Computed values

rhombohedral PtPdSe2 [R3m], on the lattice of PdPtTe2 by r2SCAN+rVV10 => mean density of states in a window of roughly ±0.2 eV centred on EF 0.594 states/eV per atom, average vF 5.287 10⁵ m/s
monoclinic ScBP2 [Cm] by LDA (remark: doubtful: it includes the strain energy of another functional's geometry) => E_f -0.61 eV/atom
tetragonal Co2RhNb [P4/mmm] by PET-OMat-S (machine-learned potential) (remark: without LO-TO splitting) => ω_max(Γ) 234 cm⁻¹
cubic rhenium(VI) oxide [Pm-3m], started as R-3c by PBEsol => cell volume per atom 13.1 Å3/atom [observed: volume = 13.02 Å³/atom (diffraction)]
monoclinic PtHfS2Te2 [Pm], -2% biaxial strain in the (001) plane by rev-vdW-DF2 => cell volume per atom 23.6 Å3/atom
cubic perovskite barium zirconium oxide by HSE06@PBE => theoretical Eg (direct) 5.301 eV [observed: smallest direct gap = 5.3 eV (cubic perovskite, Gamma-Gamma)]
SbBr4 [Cmmm] by PBEsol+D3(BJ) (remark: doubtful: it includes the strain energy of another functional's geometry) => E_f -0.74 eV/atom
L10 CuNi [P4/mmm], +3% uniaxial strain along [100], other dimensions held by PBE => energy relative to the unstrained structure 7.986 meV per atom, σ_uniaxial (tensile > 0) 6.694 GPa